Calculations on Xe (space group Fm-3m) with HSE06+D3 yield a lattice parameter a of 6.615 Å, a crystallographic density D_x of 3.012 g/cc, a mean NN distance of 4.678 Å and a d_min(Xe–any atom) of 4.678 Å. Experiment gives it a = 6.35 Å (fcc (Cu type), solid below -111.76 C). Experiment gives Xe (fcc, Fm-3m) a density of 3.77 g/cm³.
With HSE06, we obtain for IrNaS₂ (space group P-3m1) a lattice parameter a of 3.625 Å, a cell parameter along the c axis of 6.293 Å, a crystallographic density D_x of 6.477 g/cc and a mean NN distance of 2.516 Å.
With r²SCAN, we obtain for CdSnO2 (space group Pmn21) a lattice parameter a of 3.276 Å, a b-axis lattice constant of 11.61 Å, a cell parameter along the c axis of 3.358 Å, a crystallographic density D_x of 6.840 g/cc and a mean NN distance of 2.252 Å.
Calculations on UCs₂I₆ (space group Fm-3m) with PBEsol yield a lattice parameter a of 11.74 Å, a crystallographic density D_x of 5.188 g/cc and a mean NN distance of 3.235 Å.
Calculations on Mn₂YGeSi (space group I4mm) with PBEsol yield a lattice parameter a of 3.865 Å, a cell parameter along the c axis of 10.44 Å, a crystallographic density D_x of 6.381 g/cc and a mean NN distance of 2.475 Å.
With r²SCAN, we obtain for Cu₄NaS₄ (space group P-3m1) a lattice parameter a of 3.795 Å, a cell parameter along the c axis of 12.06 Å, a crystallographic density D_x of 4.474 g/cc and a mean NN distance of 2.288 Å. In the lab, Cu4NaS4 (P-3m1) shows a = 3.83, c = 12.07 Å.
Calculations on Bi₃Cd₄Rb (space group P4/mmm) with r²SCAN (remark: doubtful: two programs disagree under PBEsol) yield a lattice parameter a of 4.822 Å and a cell parameter along the c axis of 11.44 Å.
With r²SCAN, we obtain for AgCuZnGeTe4 (space group I-4) (-1% biaxial strain in the (001) plane) a lattice parameter a of 6.068 Å, a cell parameter along the c axis of 12.44 Å, a crystallographic density D_x of 5.947 g/cc, a mean NN distance of 2.602 Å, a minimum distance from Cu to its nearest neighbors of 2.554 Å and a distance from copper to the furthest atom in its first coordination sphere of 2.554 Å.
Calculations on CuAg₄Ba₂Ge₃ (space group P-4m2) with r²SCAN yield a lattice parameter a of 4.624 Å, a cell parameter along the c axis of 10.61 Å, a crystallographic density D_x of 7.231 g/cc, a mean NN distance of 2.822 Å, a minimum distance from Ge to its nearest neighbors of 2.626 Å and a distance from germanium to the furthest atom in its first coordination sphere of 2.691 Å.
Calculations on Pt₄S (space group P-42₁c) (10 GPa) with r²SCAN yield a lattice parameter a of 5.140 Å, a cell parameter along the c axis of 5.550 Å, a crystallographic density D_x of 18.40 g/cc, a mean NN distance of 2.328 Å, a minimum distance from S to its nearest neighbors of 2.328 Å and a distance from sulfur to the furthest atom in its first coordination sphere of 2.534 Å.
Calculations on gallium niobate (space group C2/m) (-0.75% uniaxial strain parallel to [100]) with HSE06 yield a lattice parameter a of 12.41 Å, a b-axis lattice constant of 3.790 Å, a cell parameter along the c axis of 6.619 Å, a crystallographic density D_x of 5.076 g/cc, a mean NN distance of 1.877 Å and a minimum distance from O to its nearest neighbors of 1.783 Å. Experiment gives GaNbO4 (C2/m) a = 12.66, b = 3.792, c = 6.615 Å (diffraction, on the paper's own axes).
With r2SCAN+D3(BJ), we obtain for C₃₀H₃₆Br₂N₂O₄ (space group P-1) (remark: doubtful: two programs disagree under rVV10) a lattice parameter a of 4.590 Å. Experiment gives C30H36Br2N2O4 (P-1) a = 4.681, b = 8.334, c = 18.206 Å (153 K, X-ray diffraction, on the paper's own axes).